DFT results

According to PBEsol, CsErSe4 (P4/nbm) (remark: not the ground state) has an average volume per atom of 28.2 Å³/atom.

At the PET-MAD-S 1.6+D3(BJ) (machine-learned potential) level, beta-ClNZr shows an average volume per atom of 17.4 Å³/atom. When it is measured, the volume is 17.29 Å³/atom (diffraction).

At the PET-MAD-S 1.6 (machine-learned potential) level, zincblende AsIn shows an average volume per atom of 28.4 Å³/atom. Experimentally, AsIn (F-43m) has a volume of 27.79 Å³/atom (diffraction).

At the PBE level, As₃In₄Sb (P-43m, cubic) shows an average volume per atom of 31.3 Å³/atom.

At the SevenNet-l3i5 (machine-learned potential) level, As₂Ni₂Sr (I4/mmm, tetragonal) shows an average volume per atom of 18.0 Å³/atom.

According to PET-OMat-S (machine-learned potential), GeNi₂Si (P2₁, monoclinic) has an average volume per atom of 12.3 Å³/atom.

At the PBEsol level, PbZnO2 (P3121) shows an average volume per atom of 15.5 Å³/atom.

At the MACE-MPA-0 (machine-learned potential) level, Ga₆N₅P (Cm, monoclinic) shows an average volume per atom of 13.7 Å³/atom.

At the PBEsol level, bcc In shows an average volume per atom of 25.4 Å³/atom. Experiment gives In (I4/mmm) a volume of 26.02 Å³/atom (diffraction).

According to PBEsol, In2Al2Se5S (C2) has an average volume per atom of 22.2 Å³/atom.

At the r²SCAN level, C₂NiY (Amm2, orthorhombic) shows an average volume per atom of 12.1 Å³/atom.

At the PET-OMAD-S+D3(BJ) (machine-learned potential) level, Ga4AlAsP2Sb2 (Cm) shows an average volume per atom of 22.9 Å³/atom.